Computed values

- C15 Fe₂Lu: vdW-DF-cx spin magnetic moment of Lu 0.22 μ_B, spin magnetic moment of Fe 1.67 μ_B [experimental value: ordered moment = 1.67 μB (for Fe, polarized neutron scattering)]
- intermetallic LuCo₃ (R-3m): r2SCANh spin magnetic moment of Lu 0.32 μ_B, spin magnetic moment of Co 2.06 μ_B
- hexagonal close-packed Lu: LAK spin magnetic moment of Lu 0.34 μ_B